Computed values

Q: What does DFT (r2SCAN) give for Ni10Pt9H2 (R-3m)?
A: The density is 15.27 g/cm³, the cohesive energy is 4.95 eV/atom and the states at Fermi level is 0.614 per eV per atom.

Task: estimate the hybrid DFT (HSE06) result for Li2PaBr6 (P-31m).
Answer: theoretical least direct gap 3.31 eV and theoretical band gap with spin-orbit coupling 3.11 eV

Q: What does r2SCAN+U give for the (100) Ge2MoO6 surface (C2/c)?
A: The surface energy is 0.63 J/m².

Q: What does QSGW give for Ba2AuBi (Fm-3m)?
A: The theoretical band gap is 1.05 eV.

Q: What does r2SCAN+D4 give for the (010) surface of GaTeI (Pnnm)?
A: The ionization potential is 6.02 eV.

Task: estimate the DD-r2SCANH with spin-orbit coupling result for Cu2O (Pn-3m).
Answer: excess of the least direct gap over the band gap by DD-r2SCANH 0.00 eV

Task: estimate the DFT (r2SCAN) result for TmNi4P2 (P42/mnm).
Answer: formation energy -0.89 eV per atom

Q: What does DFT (r2SCAN) give for TiMnFe4Si2 (P4/mmm)?
A: The volume is 11.0 Å³ per atom.

Task: estimate the the study of a defect (r2SCAN+rVV10, along one configuration coordinate) result for a P-for-S substitution in CsYCdS3 (Cmcm).
Answer: room-temperature width of the acceptor's emission band 0.45 eV and defect's Huang-Rhys factor 27.8

Q: What does DFT (r2SCAN) give for NiSi (Cmcm)?
A: The formation energy is -0.25 eV per atom.
As measured, NiSi (Pnma) has a formation enthalpy of -86.3 kJ/mol, or -0.447 eV/atom.

Task: estimate the r2SCAN+rVV10 result for TbYPt6 (Fm-3m) (remark: 4f levels left out).
Answer: theoretical band gap 0.00 eV

Task: estimate the r2SCAN+rVV10 result for ordered In2Se1.5S1.5 (I-4m2).
Answer: volume 25.9 Å³ per atom